Computed values

1. Ti5SnIn2O2 (titanium tin indium oxide) (No. 139): HSE06 volume 15.9 Å³ per atom
2. ordered CaSn0.5Ge0.5P2 (No. 82): PET-MAD-S 1.6 (machine-learned potential) volume 25.1 Å³ per atom
3. SrBi2O4 (strontium bismuth oxide) (No. 12): r2SCAN+D3(BJ) volume 17.9 Å³ per atom
4. Y2AgGa intermetallic (No. 123): PBEsol volume 22.5 Å³ per atom
5. Ge1 Si2 Zr1 (No. 139): r2SCAN+rVV10 volume 16.5 Å³ per atom
6. V3P (vanadium phosphide) (No. 223): HSE06 volume 12.0 Å³ per atom
7. C1 F1 O3 Rb1 Sr1 (No. 187), (10-10)-plane biaxial strain: +1%: PBEsol volume 16.6 Å³ per atom; vs expt.: unstrained C1 F1 O3 Rb1 Sr1 (P-6m2): volume 16.65 Å³/atom (293 K, diffraction)
8. Ba1 Ca2 O1 Sb2 Sr1 (No. 107): MS2 volume 29.0 Å³ per atom
9. Se (R-3): PBEsol+D3(BJ) volume 22.5 Å³ per atom; vs expt.: volume 27.51 Å³/atom (diffraction)
10. Al1 As1 Ga3 N3 (No. 6), (001)-plane biaxial strain: -2.4%: PBEsol volume 13.1 Å³ per atom
11. YScNb2O8 (yttrium scandium niobium oxide) (No. 3): PBEsol volume 11.7 Å³ per atom
12. ordered SnSe0.5S1.5 (No. 166): PBEsol volume 24.0 Å³ per atom